MACE-MPA-0 (machine-learned potential) gives β-LiGaO₂ a cell volume per atom of 11.3 Å^3/atom. As measured, it has a volume of 10.75 Å³/atom (diffraction).